When PtGe2 (space group No. 58) is calculated with LDA, the density of states N(E) averaged over approximately EF ± 0.2 eV is 0.376 states/eV per atom.

When Pd2GeSi (space group No. 26) is calculated with PBE+SOC, the density of states N(E) averaged over approximately EF ± 0.2 eV is 0.280 states/eV per atom.

We ran WC on B2 CoGa (uniaxial [111] strain of +1.6%) and found that its density of states N(E) averaged over approximately EF ± 0.2 eV is 0.637 states/eV per atom and its average Fermi velocity is 2.494 10⁵ m/s.

We ran GGA-PBEsol on Ti3Nb (space group No. 38) and found that its density of states N(E) averaged over approximately EF ± 0.2 eV is 1.577 states/eV per atom and its average Fermi velocity is 2.661 10⁵ m/s.

In experiments on SrCoO2.5 (Ima2), the ordered moment is 3.12 μB (for Co, give or take 0.13, the larger of two, on the octahedral site, at 10 K, by neutron diffraction, on a powder). When Sr2Co2O5 (space group No. 123) (ferromagnetic order) is calculated with GGA-PBE, the density of states N(E) averaged over approximately EF ± 0.2 eV is 0.652 states/eV per atom, the spin polarization near the Fermi level is -87.46 % and the highest spin moment of any atom is 2.238 Bohr magnetons.

When ZnPt2In3 (space group R3m) (on the lattice of MgPt2In3) is calculated with GGA-PBE, the density of states N(E) averaged over approximately EF ± 0.2 eV is 0.442 states/eV per atom.

When GeTa2C2Sn (space group No. 156) ((0001)-plane biaxial strain: +1%) is calculated with GGA-PBE, the density of states N(E) averaged over approximately EF ± 0.2 eV is 0.559 states/eV per atom, the E_strain is 2.480 meV atom⁻¹ and the mean in-plane stress σ∥ (positive = tensile) is 2.059 GPa.

When V2Se5 (space group I4/mmm) (at 2 GPa) is calculated with GGA-PBEsol, the density of states N(E) averaged over approximately EF ± 0.2 eV is 0.722 states/eV per atom.

We ran vdW-DF-cx on InScAsI (space group P-6m2) and found that its density of states N(E) averaged over approximately EF ± 0.2 eV is 0.378 states/eV per atom.

When MgSnAs2 (space group No. 160) is calculated with GGA-PBE (remark: doubtful), the density of states N(E) averaged over approximately EF ± 0.2 eV is 0.078 states/eV per atom.

When TaNbZr2Si4 (space group No. 47) (external pressure of 2.5 GPa) is calculated with LDA, the density of states N(E) averaged over approximately EF ± 0.2 eV is 0.475 states/eV per atom.

We ran GGA-PBEsol on Ti3NbN4 (space group Pm-3m) and found that its density of states N(E) averaged over approximately EF ± 0.2 eV is 0.420 states/eV per atom, its G_VRH is 205.4 GPa, its E_Hill is 504.9 GPa, its elastic stiffness constant C11 is 717.0 GPa, its elastic stiffness constant C12 is 107.1 GPa and its elastic stiffness constant C44 is 156.9 GPa.

When CuSnO2 (space group No. 99) is calculated with LAK (remark: doubtful), the density of states N(E) averaged over approximately EF ± 0.2 eV is 0.276 states/eV per atom.

As measured, unstrained CrSb2 (marcasite, Pnnm) has an ordered moment of 1.94 μB (for Cr, neutron diffraction). When CrSb2 (space group Pnnm) (on the lattice of NiSb2) is calculated with vdW-DF-C09, the density of states N(E) averaged over approximately EF ± 0.2 eV is 0.606 states/eV per atom, the spin polarization near the Fermi level is 20.36 % and the highest spin moment of any atom is 2.520 Bohr magnetons.

In the lab, Fe3Pt (Pm-3m) shows an ordered moment of 2.7 μB (ordered fcc, for Fe). When L12 Fe3Pt (space group No. 221) is calculated with GGA-PBEsol, the density of states N(E) averaged over approximately EF ± 0.2 eV is 1.158 states/eV per atom, the average Fermi velocity is 3.181 10⁵ m/s, the spin polarization near the Fermi level is -36.58 %, the highest spin moment of any atom is 2.576 Bohr magnetons, the Drude plasma energy ħω_p averaged over directions is 6.181 eV and the ⟨ρλ⟩ (orientational average) is 6.216 10⁻¹⁶ Ω m².

When a free-standing 2D crystal of CuGaSSe is calculated with PBE+D4, the density of states N(E) averaged over approximately EF ± 0.2 eV is 0.610 states/eV per atom.